Computed values

Task: estimate the DFT (r2SCAN) result for AlLiO4Si (I-4).
Answer: volume 11.4 Å³/atom
Experiment gives AlLiO4Si (Pna21) a volume of 11.54 Å³/atom (diffraction).

Q: What does DFT-PBE give for K2Ag4Se3 (C2/m)?
A: The volume is 25.9 Å³/atom.
Measurements on K2Ag4Se3 (C2/m) find a volume of 24.69 Å³/atom (diffraction).

Task: estimate the DFT (r2SCAN) result for FeGeTi (Pnma).
Answer: largest atomic moment 2.49 μB, magnetisation 0.55 T, size of the spin polarisation at Fermi level 43 % and lead of parallel spins over the best other order 44 meV per magnetic atom

Task: estimate the r2SCAN+rVV10 result for CNa2Sr (Fm-3m).
Answer: formation energy 1.01 eV/atom

Task: estimate the r2SCAN+rVV10 result for AgCuBr2 (P-42m).
Answer: magnetic moment 0.00 μB/atom

Q: What does DFT-PBE give for B2GaO6Sc (R-3)?
A: The magnetic moment is 0.00 μB/atom.

Task: estimate the hybrid DFT (HSE06) result for Ac2Na2S5Zn (P3m1).
Answer: computed band gap 2.90 eV

Task: estimate the G0W0@HSE06 result for AsBaFMg (P4/nmm) (start: HSE06).
Answer: least direct gap by G0W0 from HSE06 3.02 eV and excess of the least direct gap over the band gap by G0W0 from HSE06 0.00 eV

Q: What does DFT (r2SCAN) give for Sr4SiI3Br (C2/m)?
A: The computed band gap is 0.60 eV.

Task: estimate the DFT-PBE result for Cu5Ir4W (P4/mmm).
Answer: volume 13.4 Å³/atom

Task: estimate the r2SCAN+rVV10 result for Ba3PdBr4 (I4/mcm).
Answer: computed band gap 1.14 eV

Task: estimate the DFT-PBE result for Ga2Rh4TiV (P4/mmm).
Answer: largest atomic moment 1.29 μB, magnetisation 0.20 T, size of the spin polarisation at Fermi level 55 % and lead of parallel spins over the best other order 11 meV per magnetic atom

Task: estimate the DFT-PBE result for DyMg3 (Fm-3m).
Answer: bulk modulus 41 GPa

Task: estimate the r2SCAN+rVV10 result for Bi2ClO4Pr (P4/mmm) (remark: 4f moments left out).
Answer: magnetic moment 0.00 μB/atom

Task: estimate the DFT (r2SCAN) result for CsHgLaTe3 (Cmcm).
Answer: density 5.84 g/cm³, energy above competing phases -30 meV/atom and cohesive energy 3.26 eV/atom

Task: estimate the a test of r2SCAN+U's magnetic order (no splitting calculated) result for LiMnO2 (Imma).
Answer: mean altermagnetic splitting in HSE06 0.000 eV

Q: What does r2SCAN+rVV10 give for AgAuF6 (P2_1/c)?
A: The computed band gap is 0.83 eV.

Task: estimate the r2SCAN+U result for NaVCl3 (P312).
Answer: magnetic moment 0.00 μB/atom

Task: estimate the DFT (r2SCAN) result for Mn3O6Sr (R3).
Answer: formation energy -2.30 eV/atom

Q: What does DFT (r2SCAN) give for AuCd (P-31m)?
A: The formation energy is -0.18 eV/atom.
As measured, AuCd (Pm-3m) has a formation enthalpy of -37.8 kJ/mol.

Q: What does DFT (r2SCAN) give for W2Co3Si (P63/mmc)?
A: The bulk modulus is 316 GPa.

Task: estimate the DFT (r2SCAN) result for GeO3Pb (R-3).
Answer: formation energy -1.59 eV/atom

Task: estimate the r2SCAN+U result for B2NiO6Ti (R-3).
Answer: formation energy -2.58 eV/atom

Task: estimate the r2SCAN+U result for F6FeOSb (Ima2).
Answer: computed least direct gap 2.60 eV